Simulation summary

AlB2-type chromium diboride by revPBE → bulk modulus 239 GPa [experimental value: bulk modulus 228 GPa]
AgTlCs₂Br₆ in Fm3̄m by DFT (PBEsol) → lattice constant a 11.005 Å [experimental value: a = 11.08 Å]
B1 lead monoselenide by revPBE+D3 → TO phonon at Γ 60.5 cm⁻¹ [experimental value: zone-centre TO phonon 5.4 meV (far-infrared reflection)]
alpha-cobaltous iodide, geometry from r2SCAN+U with rVV10 dispersion by G0W0 from HSE06 → theoretical band gap 3.59 eV
α-strontium metasilicate in No. 15 by revPBE → lattice constant a 12.618 Å, lattice constant b 7.312 Å, lattice constant c 11.065 Å, cell angle β 111.74 degrees [experimental value: a = 12.305, b = 7.129, c = 10.861 Å (single crystal, single-crystal diffraction, on the paper's own axes)]
magnesite (magnesium carbonate) by B3LYP → lattice constant a 4.657 Å, lattice constant c 15.174 Å [experimental value: a = 4.633, c = 15.013 Å (magnesite, single crystal, natural crystal)]
LaAl in No. 63 by PBE+D3 → formation energy -0.41 eV per atom
Bi2Ge3O9 in P63/m by DFT (r2SCAN) → elastic constant C33 77.3 GPa, elastic constant C44 30.1 GPa, elastic constant C66 46.5 GPa
Ru2Ge3 in P-4c2 by r2SCAN+D3 → formation energy -0.35 eV per atom
YFe$_3$ in No. 166 by HSEsol → lattice constant a 5.248 Å, lattice constant c 24.397 Å [experimental value: a = 5.133, c = 24.6 Å (PuNi3 type)]
ZnWO4 in P2/c by HSE06+D3 → isotropic shear modulus 59.2 GPa, isotropic Young's modulus 159 GPa, isotropic Poisson's ratio 0.340, elastic constant C11 250 GPa, elastic constant C12 115 GPa, elastic constant C13 128 GPa
γ'-molybdenum monocarbide by BLYP → isotropic shear modulus 120 GPa, isotropic Young's modulus 317 GPa, isotropic Poisson's ratio 0.324, elastic constant C11 465 GPa, elastic constant C12 141 GPa, elastic constant C13 268 GPa [experimental value: MoC (hexagonal): Poisson's ratio 0.204]
kyawthuite (bismuth antimonate) by revPBE → highest phonon at Γ with LO-TO splitting 698 cm⁻¹
Ce2O3 in P-3m1 by HSE06+D3 → theoretical band gap 2.77 eV [experimental value: band gap 2.4 eV (optical measurement)]
alpha-NiS in P63/mmc by RPBE → elastic constant C33 153 GPa, elastic constant C44 12.0 GPa, elastic constant C66 31.2 GPa
chalcopyrite cadmium silicon diarsenide, single point on the r2SCAN geometry by LAK → theoretical least direct gap 1.48 eV [experimental value: band gap 1.55 eV (chalcopyrite, 298 K, direct)]
rock-salt CsF in Fm-3m by optB86b-vdW → formation energy -2.82 eV per atom [experimental value: formation enthalpy -553.5 kJ/mol (cubic, 298 K)]
chalcopyrite zinc tin diphosphide by r2SCAN+D3 (remark: the highest of several in any direction) → LO phonon at Γ 366 cm⁻¹
dysprosium ferrite (DyFeO$_3$) in No. 62 by DFT (PBE) → lattice constant a 5.658 Å, lattice constant b 7.636 Å, lattice constant c 5.282 Å [experimental value: a = 5.304, b = 5.598, c = 7.624 Å (orthorhombic perovskite, powder, 300 K, Pbnm setting, x-ray diffraction, on the paper's own axes)]
pyrite ferrous disulfide in No. 205 by r2SCAN+rVV10 → spin moment of Fe 0.00 μB
layered perovskite SRO214 by B3LYP → lattice constant a 3.914 Å, lattice constant c 12.857 Å [experimental value: a = 3.875, c = 12.728 Å (K2NiF4 type)]
cubic rubidium trifluoromanganate by HSE06+D3 → theoretical band gap 5.48 eV
half-Heusler TiPtSn by HSE06, corrected for spin-orbit coupling → theoretical least direct gap 2.08 eV
green phase Er-211 by DFT-LDA → static dielectric constant 20.6 [experimental value: static permittivity 13.5 (ceramic, microwave frequency)]